First-principles data

| formula | space group | case | observed | theory | remark | result |
|---|---|---|---|---|---|---|
| HfS3Se5Ti3 | P3m1 | - | - | r²SCAN+D3(BJ) | - | B0 38 GPa |
| HgO6Ti2Zn | R3 | [0001] axis strained uniaxially by +1.2% | - | LDA | - | strain energy 0.806 meV/atom; uniaxial stress (+ tensile, − compressive) 1.984 GPa |
| delafossite AgAlO2 | R-3m | biaxial ε∥ = +0.75%, (10-10) plane | unstrained AgAlO2 (3-layer polytype, R-3m): band gap 3.2 eV (powder, diffuse reflectance) | evGW0@PBEsol | - | calculated energy band gap 2.59 eV |
| Ag3Ti | P6_3/mmc | - | - | r2SCAN | doubtful; without LO-TO splitting | highest optical phonon frequency at Γ 204 1/cm |
| CaMg2P2 | P-3m1 | [0001] axis strained uniaxially by -2.4% | - | HSE06 | - | calculated energy band gap 1.95 eV |
| Hg2O3Zn | Cc | - | - | ωB97X | - | calculated energy band gap 5.33 eV |
| AgO4SbZn | I-4 | - | - | HSE06 | - | calculated energy band gap 2.26 eV |
| AuH5K2 | I4mm | - | - | PBEsol+SOC | doubtful: it includes the strain energy of another functional's geometry | formation energy -0.21 eV/atom |
| m-HfO2 | - | [001] axis strained uniaxially by +1% | unstrained HfO2 (P21/c): highest zone-centre phonon 773 cm⁻¹ (Raman scattering) | r2SCAN | without LO-TO splitting | highest optical phonon frequency at Γ 783 1/cm |
| AlInPSb | P2_1/m | - | - | PET-OMat-S (machine-learned potential) | - | B0 49 GPa |
| AlAs4In3 | Pm | - | - | evGW0@r²SCAN | - | calculated energy band gap 0.95 eV |
| Ca2O4Sn | Pbam | (001)-plane biaxial strain: +3%, cell clamped out of plane | - | HSE06 | - | lowest zone-centre optic mode frequency (negative when imaginary) 95.12 1/cm |
| Ba2CaSSe3Sn | Pm | - | - | r2SCAN | - | calculated direct gap Eg,dir 2.114 eV |
| AgMoPt | I4mm | in the MoRhPt lattice | - | vdW-DF-cx | - | DOS within ~0.2 eV of EF 0.530 states/eV per atom; mean Fermi speed 5.486 10⁵ m/s |
| ZrGaZn2 | I4/mmm | - | - | r2SCAN | - | formation energy -0.24 eV/atom |
| Bi2Te5 | Fdd2 | - | - | PBEsol | - | mean atomic volume 35.8 Å³ per atom |